Simulation summary

Experimentally, AlN (P63mc) has a volume of 10.43 Å³/atom (diffraction). When AlN [Fm-3m] is calculated with PBE, the cell volume per atom is 8.5 Å^3/atom. When Nb₂VN₃ [P6̄m2, hexagonal] (at p = 16 GPa) is calculated with LDA, the cell volume per atom is 9.4 Å^3/atom.